Calculated properties

PBE0 run on Hg4TeS3 (P-43m) finished: calculated largest eigenvalue gap in the neighborhood of the Fermi level = 0.758 eV, calculated gap between the highest occupied and lowest unoccupied levels = 0.758 eV
GGA-PBEsol run on ThGeTe (I4/mmm) finished: bulk modulus B0 = 85 GPa
GGA-PBEsol run on C15 ScFe2 finished: cell length a = 6.860 Å; vs experiment: a = 7.039 Å (diffraction)
HSE03 run on CrNbO4 (I41md) finished: highest spin moment of any atom = 2.868 μ_B
GGA-PBEsol run on MnFe2Ni (P4/mmm) finished: DOS within ~0.2 eV of EF = 1.721 states/eV per atom, Fermi-surface average of vF = 2.518 10⁵ m/s, highest spin moment of any atom = 0.000 μ_B
r²SCAN run on B3N2P (P3m1), V_B^{0} defect (next to 3 N), 24-atom cell, from the pure elements finished: formation enthalpy = 3.3 eV
r²SCAN run on PtNiAl2 (I4/mmm), (100) surface, 6.2 Å film finished: surface formation energy = 1.5 J/m^2
GGA-PBEsol run on γ-yttrium disilicate(010) (P2_1/c), 16.2 Å film finished: calculated band gap = 4.3 eV
DFT-LDA run on GaAl5Sb6 (P3m1), V_Sb^{0} defect (site 4 of 6), 48-atom cell, from the pure elements (remark: doubtful) finished: formation enthalpy = 2.9 eV
GGA-PBE run on yttrium niobate (P2/c) (remark: doubtful: it includes the strain energy of another functional's geometry) finished: formation energy from the elements = -3.2 eV/atom
GGA-PBEsol run on α-RbC2N3 finished: cell length a = 8.557 Å, length of lattice vector b = 6.538 Å, c-axis lattice parameter = 7.663 Å; vs experiment: a = 8.561, b = 6.617, c = 7.651 Å (powder X-ray diffraction, on the paper's own axes)
DFT-LDA run on TiVS4 (P2/m), free-standing 2D crystal, 1 layer (remark: doubtful: it includes the strain energy of another functional's geometry) finished: formation energy from the elements = -1.2 eV/atom